[SevenNet-l3i5 (machine-learned potential)] ZrNi2Si2 [I4/mmm]: volume = 13.8 Å³ per atom [experiment: volume = 13.61 Å³/atom (diffraction)]
[r2SCAN] francium silver bismuth iodide (Fr₂AgBiI₆) [Fm3̄m, cubic], Ge substitutional on Bi, 1-in-4 replacement (remark: doubtful): substitution energy = 1.23 eV
[HSE06] Zn3HgSe4 [Cm]: hole mass (harmonic mean over directions) = 0.309 m_e, energy of mixing from ZnSe and HgSe in the P63mc structure = 17.02 meV/atom
[rev-vdW-DF2] silver fluoride (Ag₂F₅) [C2/c, monoclinic], (100) facet, d_slab = 13.5 Å (remark: doubtful: it includes the strain energy of another functional's geometry): surface energy = 0.37 J/m²
[WC] α-Ta(001) surface, d_slab = 8.2 Å: work function = 3.86 eV [experiment: work function = 4.15 eV (single crystal, (001) face)]
[M11] Mg₃Pb₅S₇Se [Cm, monoclinic], neutral Se on the Pb site (site 2 of 5), cell size N_atoms = 48: calculated widest gap near the Fermi level = 5.198 eV, calculated gap between filled and empty levels = 5.198 eV
[r2SCAN] Zr₂N₂O(010) surface [C2/m, monoclinic], d_slab = 6.4 Å: ionization potential = 4.49 eV
[PBEsol] barium strontium silicide (Ba₃SrSi₆) [Amm2, orthorhombic] (remark: doubtful: the cell and its end members may not have kept one structure): energy of mixing from Sr2Si3 and Ba2Si3 in the Cmcm structure = 0.458 meV/atom